MACE-MPA-0 (machine-learned potential) gives ordered Si0.5Ge0.5 in P6_3/mmc, no. 194 a volume of 18.4 Å³/atom. DFT-r2SCAN gives Co1 Ni1 Ru1 Si6 in P3m1, no. 156 (at 4.5 GPa) a volume of 13.1 Å³/atom. DFT-PBEsol predicts that wurtzite GaSb in P63mc (remark: doubtful) has an elastic constant C44 of 22.93 GPa, a Poisson's ratio (Hill average) of 0.268, a Vickers hardness (empirical estimate) of 4.131 GPa, a longitudinal speed of sound in a polycrystal of 3.973 km/s, a transverse speed of sound in a polycrystal of 2.237 km/s and an elastic Debye temperature of 240.9 K. Experiment gives GaSb (F-43m) a longitudinal speed of sound of 4.3 km/s, a transverse speed of sound of 2.52 km/s and a Debye temperature of 265 K. Experiment gives GaSb (sphalerite, F-43m) a Poisson's ratio of 0.3. Experiment gives GaSb (zincblende, F-43m) a hardness of 450 kgf/mm². GFN1-xTB (tight binding) gives In2GaP3 in P3m1 a shear modulus (Hill average) of 29.59 GPa, a Young's modulus (Hill average) of 77.83 GPa, an elastic constant C11 of 111.5 GPa, an elastic constant C12 of 49.00 GPa, an elastic constant C13 of 45.63 GPa and an elastic constant C33 of 129.3 GPa. PET-OMat-S+D3(BJ) (machine-learned potential) predicts that Cu2SeSO8 in Amm2 (-1% biaxial strain in the (001) plane) has an energy relative to the unstrained cell of 1.024 meV/atom and a mean in-plane stress, positive in tension of -1.437 GPa. DFT-PBEsol predicts that bismuth oxybromide in Pnma, no. 62 (+2.25% biaxial strain in the (001) plane, other dimensions held) has a hole mass (harmonic mean over directions) of 1.090 m_e, an energy relative to the unstrained cell of 6.316 meV/atom and a mean in-plane stress, positive in tension of 1.917 GPa. DFT-PBE gives Ba2 O6 Ta1 Ti1 in P4/mmm, no. 123 (+2% biaxial strain in the (100) plane, other dimensions held) a mean distance to the nearest neighbour of 2.199 Å, a shortest distance from Ba to its first shell of neighbours of 2.825 Å and a longest distance from Ba to its first shell of neighbours of 3.024 Å. DFT-PBE predicts that thiospinel copper thiochromite has a volume of 17.0 Å³/atom. Measurements on it find a volume of 16.91 Å³/atom (diffraction). DFT-PBE gives ordered Ge0.125Si0.875C in P3m1, no. 156 a hole mass (harmonic mean over directions) of 0.624 m_e. DFT-HSE06 predicts that As1 Bi1 Se1 Te2 in R3m, no. 160 (on the lattice of BiSbSeTe2) has a calculated smallest direct gap of 0.336 eV. Stillinger-Weber (force field) gives a 2D sheet of Mo1 Se6 Te2 W3 (+1% uniaxial strain in its plane, at right angles to a shortest lattice vector) an energy relative to the unstrained cell of 1.113 meV/atom and a uniaxial stress, positive in tension of 1.087 N/m. DFT-PBEsol gives γ-magnesium orthogermanate a volume of 10.1 Å³/atom. Measurements on it find a volume of 10.01 Å³/atom (diffraction).